Calculated properties

We ran r2SCAN+rVV10 on the scandium platinum arsenide ScPtAs [Pnma, #62] and found that its theoretical density is 10.33 g/cm3, its energy above the lowest-energy combination of other phases is 79 meV/atom, its cohesion energy is 5.66 eV atom⁻¹ and its total DOS at the Fermi energy is 0.03 per eV per atom.
When NbCrPt5 [Pm] is calculated with DFT (r2SCAN), the theoretical density is 17.39 g/cm3, the energy above the lowest-energy combination of other phases is 60 meV/atom, the cohesion energy is 6.00 eV atom⁻¹ and the total DOS at the Fermi energy is 0.71 per eV per atom.
When the vanadium zinc silicide V$_4$ZnSi$_3$ [C2/m, #12] is calculated with DFT (r2SCAN), the theoretical bandgap is 0.00 eV.
When the iron cobalt boride Fe$_4$CoB$_3$ [I4/mcm, #140] is calculated with DFT (r2SCAN), the incompressibility is 220 GPa.
We ran r2SCAN+rVV10 on the bismuth rhodium sulfide BiRh$_3$S$_6$ [P2$_1$/c, #14] and found that its net spin moment is 0.00 Bohr magnetons per atom.
When B$_2$O$_3$ [C2, #5] is calculated with r2SCAN+rVV10, the formation energy is -2.50 eV atom⁻¹. In experiments on B2O3 (hexagonal, P3121), the formation enthalpy is -2.637 eV/atom.
We ran DFT (r2SCAN) on ordered BeTe$_{0.6}$Se$_{0.4}$ [I$\bar{4}$m2, #119] and found that its theoretical density is 4.77 g/cm3, its energy above the lowest-energy combination of other phases is 34 meV/atom and its cohesion energy is 3.71 eV atom⁻¹.
We ran DFT (r2SCAN) on the Ti-Nb-Fe-Sn compound Ti$_2$Nb$_3$Fe$_{10}$Sn$_5$ [Imm2, #44] and found that its shear modulus μ is 55 GPa and its E is 146 GPa.
We ran r2SCAN+rVV10 on Ge$_2$S$_5$ [Cm, #8] (without spin polarization) and found that its formation energy is -0.24 eV atom⁻¹.
We ran r2SCAN+U on the copper nickel chloride Cu$_2$NiCl$_6$ [C2/m, #12] and found that its incompressibility is 16 GPa.
We ran r2SCAN+rVV10 on ilmenite KSbO$_3$ and found that its mean atomic volume is 15.2 A^3/atom. In the lab, KSbO3 (R-3) shows a volume of 15.11 Å³/atom (diffraction).
We ran DFT (r2SCAN) on the magnesium gallium carbide MgGa$_2$C$_2$ [P$\bar{6}$, #174] and found that its formation energy is -0.05 eV atom⁻¹.